Calculated properties

| crystal | space group | case | experiment | theory | remark | calculated least direct gap [eV] |
|---|---|---|---|---|---|---|
| sillenite-type Bi12TiO20 | - | on the r2SCAN structure | - | G₀W₀@PBE | - | 3.91 |
| perite PbBiO2Cl | - | on the r2SCAN structure | optical gap 2.45 eV (at an unstated temperature, by diffuse reflectance, on a powder) | HISS | - | 3.55 |
| olivine Tm2ZnS4 | - | on the r2SCAN structure | band gap 3.6 eV (olivine type) | HISS | 4f levels left out | 3.83 |
| half-Heusler titanium cobalt antimonide | - | - | - | HSEsol | - | 2.51 |
| NaBaP3O9 | P2_12_12_1, No. 19 | on the r2SCAN structure | - | HSE06 hybrid DFT | - | 7.46 |
| Mg3Al2Si3O12 | Ia-3d | on the r2SCAN structure | band gap 8.7 eV (pyrope, 300 K, normal-incidence specular reflectance) | an optimally tuned hybrid | - | 8.92 |
| Bi2CdS4 | C2/m, No. 12 | on the r2SCAN+rVV10 structure | - | G₀W₀@HSE06 | - | 2.29 |
| stannite-type CZTSe | - | on the r2SCAN structure | Cu2ZnSnSe4 (I-4): band gap 1.0 eV (direct) | HSE06 with spin-orbit coupling | - | 0.53 |
| NaInO2 (sodium indate) | R-3m, No. 166 | - | band gap 3.9 eV (powder) | BLYP | - | 1.91 |
| CdIn2S4 (cadmium indium sulfide) | Fd-3m, No. 227 | - | smallest direct gap 2.62 eV (300 K, absorption) | HSE06 hybrid DFT | - | 2.37 |
| 1T-PtS2 | P-3m1 | on the r2SCAN+rVV10 structure | - | DD-r²SCANH with spin-orbit coupling | - | 1.44 |
| MgB4 (magnesium tetraboride) | Pnma, No. 62 | - | - | optB88-vdW | - | 0.71 |
| CoBr2 | P-3m1 | - | CoBr2 (P-3m1): band gap 3.0 eV (film, 1 layer, scanning tunnelling spectroscopy) | revPBE | it relaxed far from the starting structure | 0.57 |
| α-tellurium dioxide | P4_12_12, No. 92 | - | smallest direct gap 3.79 eV (alpha-TeO2 (paratellurite), powder, diffuse reflectance spectroscopy) | HSE06, corrected for spin-orbit coupling | - | 4.09 |
| TlBiTe2 | R-3m | on the r2SCAN+rVV10 structure | - | CAM-B3LYP | - | 2.66 |
| BaHo2CuO5 | Pnma | - | - | BLYP | 4f levels left out | 0.84 |
| RuO2 (ruthenium dioxide) | Pa-3, No. 205 | - | - | HSE06 hybrid DFT | - | 1.46 |
| Ba6BiB3S12 | P2_1/c, No. 14 | on the r2SCAN+rVV10 structure | - | HISS | - | 3.83 |
| cubic calcium zirconate | - | - | - | PBE0 | - | 6.09 |
| In4Te3 (tetraindium tritelluride) | Pnnm, No. 58 | on the r2SCAN+rVV10 structure | band gap 0.48 eV (In4Se3 type, orthorhombic, direct) | r²SCAN0 | - | 1.18 |
| Cd4P2I3 | Pbca, No. 61 | on the r2SCAN+rVV10 structure | - | LC-ωPBE | - | 7.08 |
| spinel cadmium chromium selenide | - | - | optical gap 1.32 eV (spinel, absorption edge) | PBE0 | - | 2.29 |
| CsSbS2 | P21/c | on the r2SCAN+rVV10 structure | - | QSGW | - | 3.76 |
| orthorhombic molybdenum trioxide | - | on the r2SCAN+rVV10 structure | MoO3 (orthorhombic alpha-MoO3, Pnma): smallest direct gap 3.2 eV (nanostructure, diffuse reflectance spectroscopy) | QSGW with the vertex | - | 5.37 |
| mullite-type Bi2Ga4O9 | - | - | band gap 2.75 eV (powder) | HSE06, corrected for spin-orbit coupling | - | 4.23 |
| Si2ON2 | Cmc21 | - | - | RPBE | - | 4.92 |
| vacancy-ordered double perovskite Cs2TeBr6 | Fm-3m | - | - | HSE06+D3 | - | 2.83 |
| Ba2SmInTe5 | Cmc2_1, No. 36 | on the r2SCAN+rVV10 structure | - | DD-RSH-CAM | 4f levels left out | 1.60 |
| rhombohedral Sb2Te3 | R-3m | on the r2SCAN+rVV10 structure | - | HISS | - | 0.56 |
| BiCu3S3 | P2_12_12_1, No. 19 | - | BiCu3S3 (P212121): smallest direct gap 1.18 eV (film, 80 K, optical absorption onset) | HSE06, corrected for spin-orbit coupling | - | 1.47 |
| Sm2Mn3Sb4S12 | C2/m, No. 12 | - | optical gap 1.5 eV | r²SCAN0 | 4f levels left out | 2.95 |
| Rb3Sb2Br9 | P-3m1, No. 164 | - | optical gap 2.48 eV (at an unstated temperature) | r²SCAN+rVV10, corrected for spin-orbit coupling | - | 1.87 |